Calculated properties

Formula  Space group  Method  Atomic volume [A^3/atom]  expt.
Zn4Sn2SiGeN8  P1  DFT (PBE)  12.5  -
BiSb3SeTe5  Cm, no. 8  PET-OMAD-S (machine-learned potential)  31.0  -
fluorite-type europous chloride  -  SevenNet-l3i5 (machine-learned potential)  28.2  -
Zn2SiO4 (zinc orthosilicate)  Pbam, no. 55  SevenNet-0 (machine-learned potential)  9.5  Zn2SiO4 (R-3): volume 12.52 Å³/atom (diffraction)